First-principles data

Task: estimate the PET-OMat-S (machine-learned potential) result for β-MoSi2 in P6222.
Answer: mean atomic volume 14 Å3/atom
As measured, MoSi2 (I4/mmm) has a volume of 13.42 Å³/atom (diffraction).

Task: estimate the PBE+D3(BJ) result for CaMgPI in R3m (same cell size and shape as CaMgPBr).
Answer: mean NN distance 2.745 Å and mean distance between the iodine site and the 6 closest atoms 3.154 Å